Simulation summary

| Crystal | Space group | System | Theory | Remark | Work function Φ [eV] | experiment |
|---|---|---|---|---|---|---|
| Co-Fe compound CoFe | No. 187 | (11-20) face, 6.1 Å slab | PBE | - | 3.28 | - |
| platinum palladium nickel silicide (PtPd3Ni2Si3) | No. 38 | (010) face, 21.2 Å slab | PBE | - | 4.55 | - |
| rock-salt TiN | Fm-3m | (001) surface, 18.9 Å film | PBE | - | 2.91 | TiN (Fm-3m): work function 3.74 eV |
| In-Al compound In2Al5 | No. 12 | (100) face, 13.4 Å slab | PBE | - | 3.88 | - |
| 2H graphite (carbon) | - | two-dimensional crystal, 2L | HSE06 | doubtful | 4.34 | C (graphene, P63/mmc): work function 4.5 eV (monolayer, UPS) |
| AlIn3Sb2Bi2 | No. 42 | two-dimensional crystal, layer number N = 1 | PBE+D3(BJ) | doubtful | 4.08 | - |
| PtSeTe | - | neutral Se-on-Pt antisite (site 3 of 3) in a sheet, 36-atom cell | PBE | doubtful | 5.01 | - |
| NiP2 (nickel diphosphide) | - | (001)-cut slab, thickness of about 14 Å, with substitution of the outermost P by S | PBEsol | - | 5.11 | - |
| SnGeS2TeSe | - | two-dimensional crystal | PBEsol | doubtful | 5.52 | - |
| Ag-Cu-Al compound Ag2CuAl2 | - | (001)-cut slab, ~9 Å thick ({110} of the parent tetragonal lattice), outermost Ag replaced by Pt | PBE | - | 4.59 | - |
| Ga3PAsSb (010) surface | No. 44 | 6.1 Å slab | WC | - | 4.73 | - |
| Au (gold) | - | (001) face, 12.4 Å slab | r²SCAN | - | 5.08 | work function 5.47 eV (fcc, single crystal, (001) face) |
| Ta2Mo2CN | I-4m2 | (100) surface, 6.5 Å film | PBEsol | - | 4.17 | - |
| Ti-Cu-Al compound TiCuAl2 | No. 31 | (100) face, 8.2 Å slab | LDA | - | 4.50 | - |
| Zr2CN (11-20) surface | No. 166 | 4.9 Å slab | PBE | - | 3.31 | - |
| orthorhombic nickel germanide (010) surface | No. 62 | 5.2 Å slab | revPBE | - | 4.33 | - |